{"compound": "ordered Mo0.75W0.25O3", "space_group": "P4, No. 75", "method": "HSE06", "remark": "doubtful: the cell and its end members may not have kept one structure", "energy of mixing from WO3 and MoO3 in the P4/ncc structure [meV/atom]": 4.027}
{"compound": "Ti-Pt compound Ti2Pt", "space_group": "I4/mmm, No. 139", "method": "r²SCAN", "density of states within about 0.2 eV of the Fermi level [states/eV per atom]": 0.538, "mean Fermi velocity [10⁵ m/s]": 5.235}
{"compound": "Mg-Zr-Rh compound MgZr2Rh", "space_group": "P4mm, No. 99", "system": "at p = 1.5 GPa", "method": "HSE06", "volume [Å³ per atom]": 19}
{"compound": "Sc-Pt-Ag compound ScPtAg2", "space_group": "P4/mmm, No. 123", "system": "at p = 10 GPa", "method": "PBEsol", "density of states within about 0.2 eV of the Fermi level [states/eV per atom]": 0.664, "mean Fermi velocity [10⁵ m/s]": 4.154}
{"compound": "yttrium tungsten boride YWB4", "space_group": "P6/mmm, No. 191", "method": "LDA", "formation energy [eV per atom]": -0.5}
{"compound": "BaCaIn2N2", "space_group": "Imma", "method": "r²SCAN", "density [g/cm³]": 5.654, "mean distance to the nearest neighbour [Å]": 2.226, "lattice constant a [Å]": 5.428, "lattice constant b [Å]": 5.684, "lattice constant c [Å]": 16.56, "mean distance from the Ca site to its 5 nearest neighbours [Å]": 2.708}
{"compound": "platinum lead bismuth oxide PtPbBiO6", "space_group": "P312, No. 149", "method": "r2SCAN+rVV10", "volume [Å³ per atom]": 14}
{"compound": "hafnium monosilicide", "space_group": "Cmcm, No. 63", "method": "r²SCAN", "volume [Å³ per atom]": 17, "expt.": "HfSi (Pnma): volume = 16.97 Å³/atom (diffraction)"}
{"compound": "cesium rubidium lead bromide Cs3RbPb4Br12", "space_group": "Pm, No. 6", "method": "PBEsol", "electron effective mass [electron masses]": 0.59}
{"compound": "magnesium metaniobate", "space_group": "Amm2, No. 38", "method": "r²SCAN", "remark": "doubtful", "electron effective mass [electron masses]": 1.84}
{"compound": "titanium tin selenide TiSn2Se6", "space_group": "C2/m, No. 12", "method": "SCAN+rVV10", "formation energy [eV per atom]": -0.6}
{"compound": "barium vanadium bismuth oxide BaVBiO6", "space_group": "P312, No. 149", "method": "PBEsol", "remark": "doubtful", "hole mass (harmonic mean over directions) [m_e]": 2.102}